We ran PBEsol on Ga2Al3As5 in Imm2 and found that its volume is 22.8 Å³/atom. In experiments on LaNbO4 (C2/c), the optical gap is 4.35 eV (from a fit that allows for excitons, at an unstated temperature, by diffuse reflectance, on a powder). When the (001) face of scheelite lanthanum niobate (11.5 Å thick) is calculated with PBE0@PBE, the calculated band gap E<sub>g</sub> is 6.67 eV. We ran PBE on a two-dimensional structure of HfZrSe<sub>2</sub>Te<sub>2</sub> in Pm (2 ML) (remark: doubtful) and found that its vacuum work function is 4.76 eV. In the lab, bulk FeB4 (Pnnm) shows a band gap of 0 eV (a metal, no gap). We ran PBE on the (010) face of oP10-iron tetraboride (10.5 Å thick) (remark: doubtful) and found that its calculated band gap E<sub>g</sub> is 0.00 eV. We ran PBE on Fe-site Au in iron indium sulfide in I4<sub>1</sub>/amd (substitution level 1/4) and found that its average DOS within approximately ±0.4 eV of the Fermi level is 0.317 states/eV per atom, its spin polarization around the Fermi energy is -74.93 %, its cell spin magnetic moment is 13 Bohr magnetons and its maximum spin magnetic moment on a single atom is 3.359 Bohr magnetons. When a neutral missing In atom in zinc-blende indium arsenide (32 atoms/cell) is calculated with HSE06, the cell spin magnetic moment is 3 Bohr magnetons and the maximum spin magnetic moment on a single atom is 0.214 Bohr magnetons. We ran PBEsol on the (11-20) face of ordered Mg<sub>0.5</sub>Cd<sub>0.5</sub>Se in R3m (8.5 Å thick) and found that its ionization potential (IP) is 6.02 eV. In experiments on CdTiO3 (R-3), the band gap is 4.0 eV (film, 151.04 nm, UV-Vis transmission). When O-site N in ilmenite cadmium titanate (x_N = 16.7%) is calculated with B3LYP (remark: doubtful), the calculated largest E<sub>g</sub> near the Fermi energy is 2.109 eV. When bulk Al2O3 (α (sapphire), R-3c) is measured, the band gap is 8.8 eV. We ran WC on the (100) face of theta-alumina (17.4 Å thick) and found that its calculated minimum direct band gap is 4.371 eV. When ordered Sn<sub>0.25</sub>Ge<sub>0.75</sub>Se in Pm-3m is calculated with PBEsol, the volume is 22.9 Å³/atom. We ran PBE on the (11-20) face of ordered Hg<sub>0.5</sub>Zn<sub>0.5</sub>Se in P3m1 (6.2 Å thick) and found that its electron affinity (EA) is 4.09 eV. We ran r²SCAN+D3(BJ) on Pb substituting for In in Al3In in I4/mmm (1 in 9) (remark: doubtful) and found that its average DOS within approximately ±0.4 eV of the Fermi level is 0.365 states/eV per atom. We ran PBEsol on the (100) face of niobium diarsenide in C2/m (8.1 Å thick) and found that its γ<sub>surf</sub> is 1.62 J/m². We ran SevenNet-l3i5 (machine-learned potential) on Pb<sub>2</sub>SbAs<sub>3</sub>O<sub>12</sub> in P312 and found that its formation energy from the elements is -1.30 eV per atom. We ran r2SCAN on the (110) face of B3 aluminum antimonide (8.8 Å thick) and found that its mean nearest-neighbour distance is 2.658 angstrom, its extent of the slab's atomic coordinates along the surface normal is 7.109 angstrom and its shortest nearest-neighbor distance is 2.646 angstrom. We ran PBE on the (11-20) face of NiFe in R-3m (6.3 Å thick) and found that its γ<sub>surf</sub> is 2.19 J/m². When Ga substituting for Zn in CdZnSSe in R3m (1 in 7) is calculated with PBE+D3 (remark: doubtful: it includes the strain energy of another functional's geometry), the ΔE<sub>sub</sub> is 0.84 eV. When TiNbO<sub>4</sub> in Cmmm is calculated with PBEsol, the volume is 11.0 Å³/atom. When the (010) face of Ga<sub>3</sub>AlN<sub>3</sub>P in Cm (8.3 Å thick) is calculated with r2SCAN, the ionization potential (IP) is 5.25 eV. When ordered Zn<sub>0.25</sub>Cd<sub>0.75</sub>Te in P-43m is calculated with PET-OMat-S (machine-learned potential), the formation energy from the elements is -0.46 eV per atom. When Te-site S in SbScSe<sub>2</sub>Te in R3m (substitution level 1/7) is calculated with HSE06, the calculated largest E<sub>g</sub> near the Fermi energy is 0.811 eV and the calculated gap between the highest occupied and lowest unoccupied levels is 0.811 eV. When the (010) face of Ga<sub>4</sub>AlAs<sub>4</sub>Sb in Cm (4.1 Å thick) is calculated with r²SCAN+rVV10, the electron affinity (EA) is 3.68 eV. When In-site Cd (site 1 of 2) in InGa<sub>2</sub>N<sub>3</sub> in Cm (substitution level 1/4) is calculated with r2SCAN, the calculated largest E<sub>g</sub> near the Fermi energy is 0.870 eV and the calculated gap between the highest occupied and lowest unoccupied levels is 0.000 eV. When the (001) face of copper diphosphide in P2<sub>1</sub>/c (13.9 Å thick) is calculated with PBE, the γ<sub>surf</sub> is 1.13 J/m².